Calculated properties

Q: What does r2SCAN meta-GGA give for KInP2S7 (space group C2)?
A: The lattice constant a is 8.798 Å, the lattice constant b is 10.07 Å, the lattice constant c is 6.461 Å, the density is 2.593 g/cm³, the mean distance to the nearest neighbour is 2.202 Å and the β of the conventional cell is 99.85 °.
Measurements on it find a = 8.751, b = 9.969 Å (X-ray diffraction, on the paper's own axes). Measurements on KInP2S7 (phase not stated) find a density of 2.686 g/cm³ (single crystal, calculated from X-ray cell).

Q: What does DFT (PBE) give for trigonal As4BY3 (space group P3m1) (at p = 8 GPa)?
A: The lattice constant a is 4.567 Å, the lattice constant c is 11.16 Å, the density is 4.754 g/cm³, the mean distance to the nearest neighbour is 2.492 Å and the mean distance from the B site to its 5 nearest neighbours is 2.710 Å.

Q: What does DFT (PBEsol) give for Ga5Al3N8 (space group P3m1) (-0.5% uniaxial strain along [1-100])?
A: The lattice constant a is 3.145 Å, the lattice constant c is 20.48 Å, the density is 5.111 g/cm³, the mean distance to the nearest neighbour is 1.915 Å, the shortest distance from Al to its first shell of neighbours is 1.896 Å and the longest distance from Al to its first shell of neighbours is 1.912 Å.

Q: What does DFT (PBE) give for Si4GeC3 (space group P-43m) (-2% uniaxial strain along [111])?
A: The lattice constant a is 4.665 Å, the density is 3.616 g/cm³, the mean distance to the nearest neighbour is 1.985 Å, the shortest distance from Ge to its first shell of neighbours is 2.201 Å, the longest distance from Ge to its first shell of neighbours is 2.211 Å and the mean transverse strain is 0.351 %.

Q: What does DFT (PBE) give for cubic O2Zr (space group Fm-3m)?
A: The lattice constant a is 5.116 Å, the density is 6.111 g/cm³ and the mean distance to the nearest neighbour is 2.215 Å.
When it is measured, a = 5.12 Å (cubic fluorite) and the density is 5.89 g/cm³ (cubic, single crystal, synthetic gem cubic zirconia).

Task: estimate the DFT (PBE) result for tetragonal ordered Ga0.25Al0.75P0.5Sb0.5 (space group P-4m2) ((001) in-plane biaxial strain of +1%).
Answer: lattice constant a 4.193 Å, lattice constant c 11.53 Å, density 3.737 g/cm³, mean distance to the nearest neighbour 2.521 Å, shortest distance from Al to its first shell of neighbours 2.447 Å and longest distance from Al to its first shell of neighbours 2.650 Å

Q: What does DFT (PBEsol) give for rhombohedral GaPt8SbSc2 (space group R3m) (at p = 12 GPa)?
A: The lattice constant a is 5.163 Å, the lattice constant c is 25.43 Å, the density is 15.63 g/cm³, the mean distance to the nearest neighbour is 2.671 Å, the shortest distance from Sc to its first shell of neighbours is 2.873 Å and the longest distance from Sc to its first shell of neighbours is 3.349 Å.

Task: estimate the DFT (PBEsol) result for monoclinic AlBN2 (space group C2).
Answer: lattice constant a 8.361 Å, lattice constant b 4.867 Å, lattice constant c 5.938 Å, density 3.065 g/cm³, mean distance to the nearest neighbour 1.557 Å and β of the conventional cell 117.7 °

Task: estimate the DFT (PBE) result for trigonal GaIn2P3 (space group P3m1) ((0001) in-plane biaxial strain of +1%).
Answer: lattice constant a 4.147 Å, lattice constant c 10.03 Å, density 4.362 g/cm³, mean distance to the nearest neighbour 2.488 Å, shortest distance from Ga to its first shell of neighbours 2.383 Å and longest distance from Ga to its first shell of neighbours 2.497 Å

Task: estimate the r2SCAN meta-GGA result for monoclinic Ga4N6ScY (space group Cm) ((100) in-plane biaxial strain of +1.6%).
Answer: lattice constant a 5.729 Å, lattice constant b 10.28 Å, lattice constant c 5.306 Å, density 5.282 g/cm³, mean distance to the nearest neighbour 1.996 Å and shortest distance from Sc to its first shell of neighbours 2.127 Å

Q: What does DFT (PBE) give for HfZr2SiO8 (space group I-4) (at 15 GPa)?
A: The lattice constant a is 4.895 Å, the lattice constant c is 10.24 Å, the density is 6.998 g/cm³, the mean distance to the nearest neighbour is 1.868 Å, the shortest distance from Si to its first shell of neighbours is 1.661 Å and the longest distance from Si to its first shell of neighbours is 1.661 Å.

Task: estimate the DFT (PBE) result for tetragonal SbSmTe (space group P4/nmm) ((110) in-plane biaxial strain of +2%).
Answer: lattice constant a 4.420 Å, lattice constant c 9.626 Å, density 7.061 g/cm³, mean distance to the nearest neighbour 3.144 Å, shortest distance from Sm to its first shell of neighbours 3.174 Å and longest distance from Sm to its first shell of neighbours 3.531 Å

Q: What does DFT (PBE) give for hexagonal Hg6MgTi (space group P-6m2)?
A: The lattice constant a is 6.462 Å, the lattice constant c is 4.800 Å, the density is 12.21 g/cm³ and the mean distance to the nearest neighbour is 3.004 Å.

Q: What does PBE+D3(BJ) give for Ba2PbSnF8 (space group P4mm)?
A: The lattice constant a is 4.483 Å, the lattice constant c is 10.54 Å, the density is 5.901 g/cm³ and the mean distance to the nearest neighbour is 2.366 Å.

Task: estimate the DFT (PBEsol) result for cubic CoFe (space group Pm-3m) (+2% axial strain in the [111] direction).
Answer: lattice constant a 2.808 Å, density 8.613 g/cm³, mean distance to the nearest neighbour 2.418 Å, shortest distance from Co to its first shell of neighbours 2.418 Å, longest distance from Co to its first shell of neighbours 2.471 Å and mean transverse strain -0.440 %
When unstrained CoFe (wairauite, Pm-3m) is measured, the density is 8.2 g/cm³. When unstrained CoFe (CsCl type (B2), Pm-3m) is measured, a = 2.855 Å.

Task: estimate the DFT (PBEsol) result for monoclinic Ag2In2Si (space group Cm).
Answer: lattice constant a 9.238 Å, lattice constant b 4.116 Å, lattice constant c 6.528 Å, density 8.043 g/cm³, mean distance to the nearest neighbour 2.786 Å and β of the conventional cell 128.0 °